{"compound": "NiPdAl3", "space_group": "P3m1", "method": "r²SCAN", "volume [Å³/atom]": 15}
{"compound": "BaMgSiS4", "space_group": "I222, no. 23", "method": "r²SCAN", "formation energy [eV/atom]": -1.6}
{"compound": "SrCa2Ti2O7", "space_group": "Cmc21, no. 36", "method": "r²SCAN", "calculated band gap [eV]": 2.5}
{"compound": "Rb4SnO4", "space_group": "P-421c", "method": "GGA-PBE", "density [g/cm³]": 4.07, "energy above competing phases [meV/atom]": 37, "cohesive energy [eV/atom]": 3.50}
{"compound": "V3CAs", "space_group": "Pnma, no. 62", "method": "DFT-LDA", "density [g/cm³]": 6.98, "states at Fermi level [per eV per atom]": 0.86}
{"compound": "SrBiO2Br", "space_group": "Cmcm, no. 63", "method": "HSE", "calculated least direct gap [eV]": 4.56}
{"compound": "Na3BiV2O8", "space_group": "P-3", "method": "r²SCAN", "volume [Å³/atom]": 15}
{"compound": "Li3Fe2PdF12", "space_group": "I41md, no. 109", "method": "r2SCAN+U", "density [g/cm³]": 3.88, "energy above competing phases [meV/atom]": 18}
{"compound": "Mg3MnTe4", "space_group": "P-4m2, no. 115", "method": "r2SCAN+rVV10", "shear modulus [GPa]": 13, "Young's modulus [GPa]": 35}
{"compound": "Fe3Al2Si4", "space_group": "Cmcm, no. 63", "method": "r²SCAN", "density [g/cm³]": 5.06, "energy above competing phases [meV/atom]": 26, "cohesive energy [eV/atom]": 4.68, "states at Fermi level [per eV per atom]": 0.167}
{"compound": "CsRb2Au3As2", "space_group": "R-3m, no. 166", "method": "r2SCAN+rVV10", "formation energy [eV/atom]": -0.6}
{"compound": "scheelite-type BaMoO4", "space_group": "I41/a, no. 88", "method": "r²SCAN", "volume [Å³/atom]": 17, "experimental value": "volume 16.67 Å³/atom (298 K, diffraction)"}
{"compound": "Co4Ni5H", "space_group": "I4/mmm", "method": "r²SCAN", "net magnetic moment [μB/atom]": 1.1}
{"compound": "RbMnCl4", "space_group": "P2/c, no. 13", "method": "r2SCAN+U", "largest atomic moment [μB]": 3.75, "magnetisation [T]": 0.00, "lead of parallel spins over the best other order [meV per magnetic atom]": -5}
{"compound": "Pb2SiO4", "space_group": "P-421m, no. 113", "method": "GGA-PBE", "net magnetic moment [μB/atom]": 0.0}
{"compound": "TlCuCdTe2", "space_group": "I-4m2, no. 119", "method": "r2SCAN+rVV10", "shear modulus [GPa]": 8.8, "Young's modulus [GPa]": 24.2}
{"compound": "MnO", "space_group": "Pa-3, no. 205", "system": "transition: Néel", "method": "PBE+U linear response", "Curie-Weiss temperature by linear response [K]": -1033, "magnon bandwidth by linear response [meV]": 84, "magnon speed by linear response [km/s]": 23.8, "experimental value": "MnO (fcc, Fm-3m): Curie-Weiss temperature -610 K"}
{"compound": "Hf6SnSi2", "space_group": "P-6, no. 174", "system": "no spin", "method": "r²SCAN", "shear modulus [GPa]": 81, "Young's modulus [GPa]": 203}
{"compound": "KNbF6", "space_group": "P-31c, no. 163", "method": "r²SCAN", "density [g/cm³]": 2.70, "cohesive energy [eV/atom]": 4.96}
{"compound": "ZnGeP2", "space_group": "P-4m2, no. 115", "method": "r2SCAN+rVV10", "formation energy [eV/atom]": -0.3, "experimental value": "ZnGeP2 (I-42d): formation enthalpy -96.7 kJ/mol, or -0.251 eV/atom"}
{"compound": "ZnMnCrO4", "space_group": "C2221", "method": "r²SCAN", "largest atomic moment [μB]": 3.26, "magnetisation [T]": 0.00, "lead of parallel spins over the best other order [meV per magnetic atom]": -41.5}
{"compound": "Mn2Ir4P", "space_group": "I4/mmm, no. 139", "method": "r²SCAN", "net magnetic moment [μB/atom]": 0.0}
{"compound": "MnNbI6", "space_group": "P312, no. 149", "method": "r2SCAN+U+rVV10", "largest atomic moment [μB]": 4.60, "magnetisation [T]": 0.24, "size of the spin polarisation at Fermi level [%]": 100, "lead of parallel spins over the best other order [meV per magnetic atom]": 10}
{"compound": "CsAgCl2", "space_group": "I-42d", "method": "r²SCAN", "density [g/cm³]": 4.11, "cohesive energy [eV/atom]": 2.97}
{"compound": "Li3BiO4", "space_group": "P2/c", "method": "GGA-PBE", "density [g/cm³]": 5.73, "energy above competing phases [meV/atom]": -30, "cohesive energy [eV/atom]": 4.01}
{"compound": "Rb2U3O9", "space_group": "Pmmm", "method": "r²SCAN", "volume [Å³/atom]": 18}
{"compound": "Lu2S", "space_group": "Pnma, no. 62", "method": "a learned potential, on a structure that the potential relaxed and DFT didn't", "volume by a learned potential, on a structure that it relaxed and DFT didn't [Å³ per atom]": 22.09, "formation energy by a learned potential, on a structure that it relaxed and DFT didn't [eV per atom]": -1.243, "energy above rivals by a learned potential, on a structure that it relaxed and DFT didn't [meV per atom]": 169}
{"compound": "Ba3InS4Br", "space_group": "P-43m, no. 215", "method": "r²SCAN", "net magnetic moment [μB/atom]": 0.0}
{"compound": "Heusler AgAuZn2", "method": "r²SCAN", "bulk modulus [GPa]": 124}
{"compound": "Ti3Ni3AlSi2", "space_group": "P-62m, no. 189", "method": "r²SCAN", "net magnetic moment [μB/atom]": 0.0}
{"compound": "Ag2VO2(PO4)", "space_group": "C2/m, no. 12", "method": "GGA-PBE", "volume [Å³/atom]": 13, "experimental value": "volume 12.33 Å³/atom (diffraction)"}
{"compound": "SrAlSiH", "space_group": "P3m1, no. 156", "method": "r²SCAN", "density [g/cm³]": 3.12, "cohesive energy [eV/atom]": 3.62}